Calculated properties

## Ni$_{6}$Si$_{2}$Ge (P$\bar{6}$, hexagonal)
PET-OMat-S (machine-learned potential) results
K$_{0}$: 176 GPa

## TiNbRu$_{2}$ (Fm$\bar{3}$m, cubic)
PET-MAD-S 1.6 (machine-learned potential) results
K$_{0}$: 169 GPa

## CdBe$_{4}$S$_{5}$ (R3m, rhombohedral)
PET-OMAD-S (machine-learned potential) results
K$_{0}$: 82 GPa

## Pb$_{3}$Ge$_{7}$ (R3m, rhombohedral)
PET-OMAD-S (machine-learned potential) results
K$_{0}$: 47 GPa

## Hf$_{3}$Zr$_{2}$B$_{4}$N (R3m, rhombohedral)
SevenNet-l3i5 (machine-learned potential) results
K$_{0}$: 194 GPa

## ordered Ga$_{0.25}$In$_{0.75}$N (P$\bar{4}$3m, cubic)
PBEsol+D3(BJ) results
K$_{0}$: 154 GPa

## Li$_{3}$GaAs$_{2}$Mo$_{2}$O$_{14}$ (P$\bar{1}$, triclinic)
MACE-MPA-0 (machine-learned potential) results
K$_{0}$: 71 GPa

## CsYF$_{4}$ (R$\bar{3}$m, rhombohedral)
DFT (PBEsol) results
K$_{0}$: 54 GPa

## OsTcO$_{6}$ (P4/mmm, tetragonal)
PET-OMat-S (machine-learned potential) results
K$_{0}$: 217 GPa

## SnSe2 (Pa-3)
DFT (PBE) results
remark: doubtful: the cell is unstable against strain in DFT
K$_{0}$: 35 GPa

## B2 FeCo (Pm-3m)
EAM (force field) results
K$_{0}$: 188 GPa
experimental value: bulk modulus 188 GPa (300 K)

## VNF (Cmmm, orthorhombic)
MACE-MPA-0 (machine-learned potential) results
remark: not the ground state
K$_{0}$: 186 GPa